Simulation summary

Compound  Space group  System  experiment  Theory  Remark  Result
GeO4Ti  #109  -  -  DFT-LDA  -  formation energy -2.67 eV per atom
lonsdaleite (C)  P63/mmc  -  volume 5.56 Å³/atom (diffraction)  GFN1-xTB (tight binding)  -  volume per atom 5.6 Å3/atom
ordered Ga0.25Al0.75  -  (100) surface slab, ~13 Å slab cut parallel to {211} of the cubic parent structure, with Ge occupying the outermost Ga sites  -  DFT (PBE)  doubtful: the k-mesh, or the interpolation on it, may be too coarse  density of states N(E) averaged over approximately EF ± 0.2 eV 0.375 states/eV per atom
ordered CdTe0.75Se0.25  #215  -  -  BLYP  -  volume per atom 35.9 Å3/atom
Ge5Si9  #160  Sn atom occupying a Ge lattice site (Sn_Ge) (site 4 of 5), 1 of 15 replaced  -  DFT (PBE)  -  theoretical electronic gap between occupied and empty levels 0.249 eV
AsP5Ta6  #189  -  -  PET-OMAD-S (machine-learned potential)  -  Hill-averaged shear modulus GH 111.7 GPa; aggregate Young's modulus Y (VRH) 280.7 GPa; highest Γ-point phonon frequency of the simulation cell 387.9 cm^-1; enthalpy of mixing ΔH_mix from the P63/mmc end members TaAs and TaP 1.524 meV per atom
ordered Mg0.5Zn0.5Se  #186  (10-10)-oriented surface, slab thickness = 10.8 Å  -  HSE06 hybrid DFT  -  ionization potential (IP) 6.37 eV
ordered TaSi0.5Ge0.5  #25  neutral vacancy on the Ta sublattice (V_Ta) (next to 4 Ge, 2 Si and 6 Ta), 32-atom cell, chemical potentials of the pure elements  -  DFT-LDA  doubtful: it includes the strain energy of another functional's geometry  E_f 2.52 eV